We ran WC on fct FePt (at 1.5 GPa) and found that its magnetic moment per atom is 1.67 μB/atom. When FePt (P4/mmm) at ambient pressure is measured, the net moment is 1.7 μB/atom. When MnCoSi [P63/mmc] is calculated with optB86b-vdW, the D(E) averaged from about 0.2 eV below to about 0.2 eV above EF is 0.814 states/eV per atom, the spin polarisation in the vicinity of the Fermi level is -21.61 % and the largest local magnetic moment (spin contribution) is 2.122 μB. Experiment gives MnCoSi (Pnma) an ordered moment of 2.2 μB (powder, for Mn, neutron diffraction). When CsCl-type NiSi is calculated with PW91, the D(E) averaged from about 0.2 eV below to about 0.2 eV above EF is 0.323 states/eV per atom and the ⟨vF⟩ is 6.935 10⁵ m/s. When Au2Ag3In5Sn2 [Cm] (+2% biaxial strain in the (001) plane) is calculated with DFT (PBEsol), the D(E) averaged from about 0.4 eV below to about 0.4 eV above EF is 0.366 states/eV per atom. When trigonal Hf3Nb3Al2C4 [P-3m1] is calculated with PET-MAD-S 1.6 (machine-learned potential), the volume per atom is 14.3 Å³ per atom. We ran GFN1-xTB (tight binding) on SnSi3C4 [P-43m] (-1% uniaxial strain along [111]) and found that its E_strained − E_unstrained is 1.308 meV/atom and its stress along the uniaxial loading direction (positive for tension) is -3.610 GPa. When orthorhombic KAgO2 [Cmcm] is calculated with DFT-LDA, the theoretical minimum direct band gap is 1.315 eV. We ran r2SCAN meta-GGA on tetragonal LiBSiO4 [I-4] and found that its volume per atom is 9.4 Å³ per atom. Experiment gives LiBSiO4 (I-4) a volume of 9.29 Å³/atom (diffraction). When rhombohedral Zn3InGaO6 [R3m] is calculated with DFT (PBE), the formation energy is -1.41 eV per atom. When orthorhombic TaNbO5 [Pmn21] is calculated with DFT-LDA, the volume per atom is 13.5 Å³ per atom. When tetragonal ZrSi3O8 [P-4m2] (at 12 GPa) is calculated with PBE0@PBE, the theoretical E_gap is 6.27 eV. We ran DFT (PBEsol) on zinc-blende GaSb (+1% biaxial strain in the (001) plane) and found that its E_strained − E_unstrained is 1.199 meV/atom and its mean in-plane stress (negative in compression) is 0.769 GPa.